compound & symmetry & system & theory & remark & result & lab value \\
\hline
SbNTe & P21/c & +2% biaxial strain in the (001) plane & HSE06+D3(BJ) & - & volume 33.4 A^3/atom & - \\
GaAlAsSb & P3m1 & at 8 GPa & GGA-PBEsol & - & volume 23.1 A^3/atom & - \\
monoclinic Ag2 Mg1 S3 Se1 Si1 & Cm, monoclinic & - & GGA-PBEsol & - & lowest zone-centre optic mode frequency (negative when imaginary) 42.15 cm⁻¹ & - \\
TiMnRhGe & F-43m & - & TASK & - & hole effective mass mh* harmonically averaged over directions 0.287 m_e & - \\
tetragonal Cu6 Ir1 Pt1 & P4/mmm, tetragonal & - & WC & doubtful: it includes the strain energy of another functional's geometry & formation energy per atom 0.01 eV/atom & - \\
La2AlNiO6 & C2/m & - & MS-PBEl & - & total magnetic moment per atom 0.10 μB per atom & - \\
trigonal Ir3 Mg2 Sb1 & P3̄m1, trigonal & - & HISS+SOC & - & electronic density of states near the Fermi level (within about 0.2 eV) 0.198 states/eV per atom & - \\
B2PBi & R3m & on the lattice of B2PSb & HSE & - & calculated band gap 0.41 eV & - \\
ZrGa2 & P6/mmm & - & rSCAN & - & volume 17.6 A^3/atom & ZrGa2 (Cmmm): volume = 17.69 Å³/atom (diffraction) \\
tetragonal As1 B2 P1 & P4̄m2, tetragonal & at 16 GPa & GGA-PBEsol & - & volume 11.5 A^3/atom & - \\
CuAu-type CuInS₂ & - & -1.5% biaxial strain in the (110) plane & HSE & - & lowest zone-centre optic mode frequency (negative when imaginary) 66.50 cm⁻¹ & - \\
rhombohedral Ag1 Bi1 I6 In2 & R3, rhombohedral & - & TPSS & doubtful: it includes the strain energy of another functional's geometry & formation energy per atom -0.45 eV/atom & - \\
cubic ordered Ge₂.₅Si₀.₅N₄ & F4̄3m, cubic & - & LDA & - & hole effective mass mh* harmonically averaged over directions 0.693 m_e & - \\
tetragonal Au2 V1 & I4/mmm, tetragonal & - & HISS & not the ground state; doubtful & lowest zone-centre optic mode frequency (negative when imaginary) 100.9 cm⁻¹ & - \\
tetragonal Ca1 Pd1 Si1 & P4/nmm, tetragonal & - & GGA-PBEsol & - & bulk modulus 71 GPa & - \\
rhombohedral Ag3 Al1 & R3̄m, rhombohedral & - & r²SCAN & - & volume 16.8 A^3/atom & - \\